crystal & space group & system & functional & result & lab value \\
\hline
ScInN$_2$ & R3m & - & GGA-PBE & m$_h$* (harmonic average over directions) 0.928 m_0; isotropic shear modulus μ (Hill approximation) 46.64 GPa; E$_{VRH}$ 125.2 GPa; C11 219.7 GPa; C12 103.5 GPa & - \\
c-boron monoarsenide & - & (111) biaxial strain, ε = -2.4% & HSE & computed E$_{gap}$ 1.77 eV & unstrained BAs (cubic (zinc blende), F-43m): band gap = 1.82 eV (single crystal, 300 K, UV-visible absorption) \\
Ni$_2$Al$_3$ & P$\bar{3}$m1 & same cell size and shape as Pt$_2$Al$_3$ & r²SCAN & density of states within about 0.2 eV of the Fermi energy 0.266 states/eV per atom; Drude plasma energy ħω_p averaged over directions 4.925 eV; ω$_p$ (basal plane) 5.315 eV; Drude ħω_p (c-axis component) 4.034 eV; (ρλ)_avg over directions 16.05 10⁻¹⁶ Ω m²; ρλ perpendicular to the c-axis 13.74 10⁻¹⁶ Ω m² & - \\
niobium monophosphide (NbP) & P$\bar{6}$m2 & - & LDA & volume per atom 15.5 Å^3/atom & - \\
InAuPdAg & P3m1 & - & GGA-PBEsol & density 10.90 g/cm³; mean NN distance 2.693 Å; unit-cell edge length a 4.116 Å; cell length c 5.460 Å; ⟨d⟩ from the Ag site to its 6 NNs 2.739 Å & - \\
B4 zinc(II) oxide & - & under uniaxial strain of +2.25% in the [0001] direction & MACE-MPA-0 (machine-learned potential) & E$_{strain}$ 2.863 meV atom⁻¹; applied uniaxial stress (σ > 0 for tension) 3.356 GPa & - \\
α-Sn & Fd-3m & - & GFN1-xTB (tight binding) & energy relative to the β-Sn phase 642.6 meV atom⁻¹ & - \\
RhCuAl$_2$ & Fm$\bar{3}$m & - & r²SCAN & density of states within about 0.2 eV of the Fermi energy 0.334 states/eV per atom; average Fermi velocity 8.935 10⁵ m/s; isotropic shear modulus μ (Hill approximation) 60.25 GPa; E$_{VRH}$ 161.9 GPa; C11 205.1 GPa; C12 156.7 GPa & - \\